{"compound": "As3 Bi1 Cd2 Cl4", "space_group": "Pm, #6", "method": "r2SCAN+D4", "minimum splitting between the top two valence bands near the VBM [eV]": 0.19, "lowest hole effective mass in any crystal direction [m0]": 0.10, "energy separation to the next band at the valence band maximum [eV]": 0.28, "mean in-plane effective mass of holes mh* [m0]": 0.18}
{"compound": "As2 Cd1", "space_group": "I4122, #98", "method": "r2SCAN+D4", "minimum splitting between the top two valence bands near the VBM [eV]": 0.42, "lowest hole effective mass in any crystal direction [m0]": 0.32, "effective hole mass mh* along the direction of largest mass [m0]": 0.71, "energy separation to the next band at the valence band maximum [eV]": 0.50, "averaged effective mass of the heavier carrier type (electron or hole) [m0]": 0.50, "electron–hole directional contrast": 1.8, "experiment": "hole mass = 0.346 m_e (tetragonal, single crystal, transverse, cyclotron resonance)"}
{"compound": "Ni2InSbO6", "space_group": "R3", "method": "r2SCAN+U", "minimum splitting between the top two valence bands near the VBM [eV]": 0.00, "lowest hole effective mass in any crystal direction [m0]": 7.27, "effective hole mass mh* along the direction of largest mass [m0]": 9.28, "energy separation to the next band at the valence band maximum [eV]": 0.40}
{"compound": "CdCl2-type CdBr2", "space_group": "R-3m", "method": "r2SCAN+D4", "minimum splitting between the top two valence bands near the VBM [eV]": 0.00, "lowest hole effective mass in any crystal direction [m0]": 1.01, "effective hole mass mh* along the direction of largest mass [m0]": 1.99, "energy separation to the next band at the valence band maximum [eV]": 0.75, "average in-plane electron effective mass [m0]": 0.30}
{"compound": "Bi2IBr", "space_group": "C2/m", "method": "r2SCAN+D4", "minimum splitting between the top two valence bands near the VBM [eV]": 0.28, "lowest hole effective mass in any crystal direction [m0]": 0.47, "effective hole mass mh* along the direction of largest mass [m0]": 1.98, "energy separation to the next band at the valence band maximum [eV]": 0.39, "heaviest directional mass among electrons and holes [m0]": 4.71}
{"compound": "2H-WSe2", "space_group": "P63/mmc", "method": "r2SCAN+D4", "minimum splitting between the top two valence bands near the VBM [eV]": 0.42, "lowest hole effective mass in any crystal direction [m0]": 0.80, "effective hole mass mh* along the direction of largest mass [m0]": 0.94, "energy separation to the next band at the valence band maximum [eV]": 1.01, "mean in-plane effective mass of holes mh* [m0]": 0.80, "experiment": "WSe2 (monolayer, P63/mmc): hole mass = 0.45 m_e (monolayer, temperature dependence of Shubnikov-de Haas oscillation amplitude)"}
{"compound": "Au1 C2 Li1", "space_group": "P-6m2, #187", "method": "r2SCAN+D4", "minimum splitting between the top two valence bands near the VBM [eV]": 0.00, "lowest hole effective mass in any crystal direction [m0]": 0.51, "effective hole mass mh* along the direction of largest mass [m0]": 2.42, "energy separation to the next band at the valence band maximum [eV]": 0.00, "limited density-of-states mass mde for electrons [m0]": 0.57}
{"compound": "Cr1 O3 Tl1", "space_group": "R3c, #161", "method": "r2SCAN+U+rVV10", "minimum splitting between the top two valence bands near the VBM [eV]": 0.10, "lowest hole effective mass in any crystal direction [m0]": 3.15, "effective hole mass mh* along the direction of largest mass [m0]": 3.62, "energy separation to the next band at the valence band maximum [eV]": 0.23}